C11: calculated and measured

pyrite FeS2 (Pa-3): calculated: r2SCAN meta-GGA 406.8 GPa; PBE0 367 GPa; GGA-PBEsol 455.6 GPa; r2SCAN+D4 421 GPa; optB88-vdW 388 GPa; GGA-PBE 399.6 GPa; r2SCAN+D3 426 GPa; HSE06 hybrid DFT 368 GPa | expt.: 360.9 GPa (pyrite, single crystal, bending and twisting rods); 361 GPa (cubic, single crystal); 377 GPa (single crystal, x-ray thermal diffuse scattering)
cubic ZrO2 (Fm-3m): calculated: SevenNet-l3i5 (machine-learned potential) 459.4 GPa; GGA-PBE 519.9 GPa; DFT-LDA 573.6 GPa; r2SCAN meta-GGA 563.6 GPa; AM05 546.5 GPa; GGA-PBEsol 548.9 GPa; PET-MAD-S 1.6 (machine-learned potential) 569.1 GPa; LAK 546.8 GPa | expt.: 410 GPa (cubic, single crystal)
rock-salt NbC (Fm-3m): calculated: PBE0 755 GPa; GGA-PBE 662.5 GPa; revPBE 642 GPa; DFT-LDA 751.7 GPa; AM05 723.7 GPa; HSE06 hybrid DFT 722.7 GPa; optB88-vdW 645.3 GPa; r2SCAN meta-GGA 676.6 GPa | expt.: 620 GPa (rock salt, single crystal)
C40 TaSi2 (P6222): calculated: GGA-PBEsol 383.7 GPa; PET-OMAD-S (machine-learned potential) 338.8 GPa; r2SCAN meta-GGA 383 GPa | expt.: 375.3 GPa (resonant ultrasound spectroscopy)
hcp Cd: calculated: AM05 129 GPa; GGA-PBE 63.69 GPa; r2SCAN meta-GGA 127 GPa; HSE06+D3 145 GPa; PBE0 125 GPa; DFT-LDA 140 GPa; HSE06 hybrid DFT 110 GPa; OFR2 133 GPa | expt.: 116 GPa (hexagonal, single crystal, 298 K); 121 GPa (hexagonal, single crystal, 293 K, isothermal)
HgCl (I4/mmm): calculated: r2SCAN+rVV10 24.1 GPa; rev-vdW-DF2 19.82 GPa; DFT-LDA 30.87 GPa | expt.: 18.75 GPa (Brillouin scattering)
KLiSO4 (P63): calculated: r2SCAN meta-GGA 59.7 GPa | expt.: 57.2 GPa (at room temperature, by ultrasonic measurement, on a single crystal); 57.24 GPa (ultrasonic pulse echo overlap); 57 GPa (295 K, ultrasonic pulse echo)
rutile (TiO2): calculated: BLYP 247 GPa; HSE06 hybrid DFT 302 GPa; vdW-DF-cx 259.2 GPa; DFT-LDA 293.1 GPa; CHGNet 0.3.0 (machine-learned potential) 246.1 GPa; r2SCAN meta-GGA 290.8 GPa; GGA-PBEsol 278 GPa; PBE0 303.9 GPa | expt.: 284.2 GPa (rutile, single crystal, 100 K); 273 GPa (rutile, single crystal, 293 K); 270 GPa (rutile, single crystal); 269 GPa
α-cristobalite SiO2: calculated: MACE-MPA-0 (machine-learned potential) 55.34 GPa; PET-OMAD-S (machine-learned potential) 49.05 GPa; RPBE 71.35 GPa; DFT-LDA 47.4 GPa; r2SCAN+SOC 57.23 GPa; r2SCAN meta-GGA 57.35 GPa; rev-vdW-DF2 84.37 GPa; GGA-PBEsol 52.38 GPa | expt.: 59.4 GPa (Brillouin scattering)
β-GaS: calculated: r2SCANh 120 GPa; rVV10 106 GPa; r2SCAN+rVV10 124 GPa; PBE0 108 GPa; DFT-LDA 123 GPa; r2SCAN+D4 123 GPa; GGA-PBEsol 110 GPa; r2SCAN meta-GGA 117 GPa | expt.: 155 GPa (β, neutron scattering); 122 GPa (Brillouin scattering by Polian et al.); 157 GPa (β, single crystal, Brillouin scattering)
Fe (Im-3m): calculated: DFT-LDA 353.7 GPa; GGA-PBEsol 313.6 GPa; EAM (force field) 227.7 GPa; GGA-PBE 248 GPa; PET-OMat-S (machine-learned potential) 203.6 GPa | expt.: 237 GPa (α, bcc, single crystal, 298 K)
body-centered cubic Tl: calculated: PET-MAD-S 1.6 (machine-learned potential) 29.31 GPa; GGA-PBEsol 41.18 GPa; r2SCAN meta-GGA 36.83 GPa; GGA-PBE 30.6 GPa; PET-OMAD-S (machine-learned potential) 35.66 GPa; vdW-DF-cx 39.78 GPa; PET-OMat-S (machine-learned potential) 32.67 GPa; DFT-LDA 48.3 GPa | expt.: 43 GPa (at 523 K, by inelastic neutron scattering)